First-principles data

With PBE, we obtain for CsCu2Br3 (space group Cmcm) (on the lattice of CsCu2I3) a theoretical smallest direct gap of 1.300 eV.

Calculations on Zn<sub>3</sub>SeTe<sub>2</sub> (space group I-4m2) (chemically ordered, Imm2) with Stillinger-Weber (force field) yield an energy relative to the I-4m2 order of 0.004 meV/atom.

With r²SCAN, we obtain for YSc<sub>4</sub>AlN<sub>6</sub> (space group Cm) a formation energy of -1.94 eV/atom.

With r²SCAN, we obtain for PdNiGe<sub>4</sub> (space group R-3m) a formation energy of -0.12 eV/atom.

Calculations on In3Ga2AlN6 (space group Cm) (+2.4% shear strain between [001] and [010]) with MACE-MPA-0 (machine-learned potential) yield an energy relative to the unstrained cell of 1.474 meV/atom and a shear stress of 1.449 GPa.

Calculations on GeSn<sub>6</sub>C<sub>7</sub> (space group R3m) with rev-vdW-DF2 yield a formation energy of 1.00 eV/atom.

Experiment gives BAs (F-43m) a band gap of 1.82 eV (cubic (zinc blende), single crystal, 300 K, UV-visible absorption). Calculations on zinc-blende boron arsenide with HSE06 yield a theoretical band gap of 1.86 eV.

With rev-vdW-DF2, we obtain for Mo4SSeTe6 (space group Pm) a volume of 23.9 Å³/atom.

Calculations on MgLaTl (space group P-62m) (+1.6% uniaxial deformation along [11-20], cell otherwise fixed) with PBEsol yield an energy relative to the unstrained cell of 1.861 meV/atom and a uniaxial stress, positive in tension of 1.323 GPa.

Calculations on Si3Ge5 (space group P-43m) with GFN1-xTB (tight binding) yield a bulk modulus of 74 GPa.

Calculations on TiSi<sub>2</sub>O<sub>6</sub> (space group C2) (biaxial ε<sub>∥</sub> = +1.5%, (001) plane) with PET-MAD-S 1.6 (machine-learned potential) yield a lowest optical phonon at the zone centre (negative if imaginary) of 71.84 cm⁻¹.

Experiment gives unstrained MnCr2O4 (Fd-3m) a band gap of 2.5 eV (single crystal, 10 K, optical conductivity onset from reflectivity). Calculations on manganese chromite (MnCr<sub>2</sub>O<sub>4</sub>) (space group I4<sub>1</sub>md) (+3% (100) biaxial strain, out-of-plane dimension fixed) with HSEsol yield a theoretical smallest direct gap of 3.851 eV and a largest spin moment on one atom of 4.497 μB.

Calculations on YTlOSe (space group Pmm2) with PBE yield a longest distance from Tl to its first shell of neighbours of 3.019 Å.

With r²SCAN, we obtain for scheelite thorium germanate (biaxial ε<sub>∥</sub> = -0.75%, (001) plane) an energy relative to the unstrained cell of 1.430 meV/atom and a mean in-plane stress, positive in tension of -2.402 GPa.

With PET-OMat-S+D3(BJ) (machine-learned potential), we obtain for Ti<sub>2</sub>NbVO<sub>8</sub> (space group Cm) a volume of 12.7 Å³/atom.

Calculations on ordered CdSe<sub>0.75</sub>Te<sub>0.25</sub> (space group P3m1) (biaxial ε<sub>∥</sub> = +2.4%, (0001) plane) with bond-order (force field) yield a volume of 29.9 Å³/atom.

With rVV10, we obtain for thortveitite-type cadmium pyroarsenate a hole mass (harmonic mean over directions) of 1.589 m_e.

Calculations on InSbNAs (space group R3m) with MACE-MPA-0 (machine-learned potential) (remark: doubtful: it relaxed to a cell whose proportions differ from the given one's by over 8%; without LO-TO splitting) yield a highest zone-center phonon of 441 cm-1.

With PBE, we obtain for TiVO<sub>4</sub> (space group Cmmm) (uniaxial strain ε = +1.5% along [001]) a magnetic moment of 0.17 μB/atom.

When unstrained CaF2 (Fm-3m) is measured, the volume is 13.59 Å³/atom (diffraction). Calculations on calcium fluoride (CaF<sub>2</sub>) (space group Fm-3m) (uniaxial strain ε = +1% along [001]) with r2SCAN+D3(BJ) yield a volume of 13.4 Å³/atom.

With PBEsol, we obtain for cubic lanthanum aluminate (space group Pm-3m) (+2.25% shear, axes [001] and [110]) an electron effective mass of 0.52 m_e.

Calculations on Fe2AsBr (space group P-6m2, hexagonal) with PET-OMat-S (machine-learned potential) yield a formation energy of 0.06 eV/atom.

With GLLB-SC, we obtain for PbZrO<sub>2</sub>Br<sub>2</sub> (space group P4mm) an electron effective mass of 1.47 m_e.

Calculations on Zr<sub>2</sub>CoCu (space group Pm) (uniaxial strain ε = -0.75% along [001]) with PBEsol yield a lattice constant a of 3.289 Å, a lattice constant b of 4.055 Å, a lattice constant c of 5.155 Å, a density of 7.715 g/cm³, a mean distance to the nearest neighbour of 2.623 Å and a shortest distance from Co to its first shell of neighbours of 2.575 Å.

Calculations on AgCuAl (space group P3m1) with MACE-MPA-0 (machine-learned potential) yield a volume of 15.2 Å³/atom.

Calculations on γ-pentaniobium trisilicide (biaxial ε<sub>∥</sub> = -2%, (11-20) plane) with LDA (remark: doubtful: the average over energy may be far from the value at the Fermi level itself, and can even change the other way) yield a density of states within about 0.4 eV of the Fermi level of 0.684 states/eV per atom.

With GLLB-SC, we obtain for ordered Ge<sub>0.5</sub>Si<sub>2.5</sub>N<sub>4</sub> (space group Pm) a hole mass (harmonic mean over directions) of 1.172 m_e.

With MS2, we obtain for TaNb2C3 (space group Cm) a density of states within about 0.4 eV of the Fermi level of 0.420 states/eV per atom.

With CHGNet 0.3.0+D3(BJ) (machine-learned potential), we obtain for ScHO<sub>2</sub> (space group Cmc2<sub>1</sub>) (at 4 GPa) (remark: without LO-TO splitting) a highest zone-center phonon of 2584 cm-1.

With PBEsol, we obtain for ordered Li<sub>0.25</sub>Na<sub>1.75</sub>O (space group C2/m) (with the lattice vectors of LiAg<sub>7</sub>O<sub>4</sub>) a theoretical smallest direct gap of 0.921 eV.

Calculations on Ni<sub>5</sub>Si<sub>3</sub> (space group Cmmm) with TPSS yield a density of states within about 0.2 eV of the Fermi level of 0.442 states/eV per atom.

Calculations on ordered Sc<sub>0.5</sub>In<sub>0.5</sub>N (space group R-3m) with PBEsol yield an elastic Debye temperature of 594.5 K.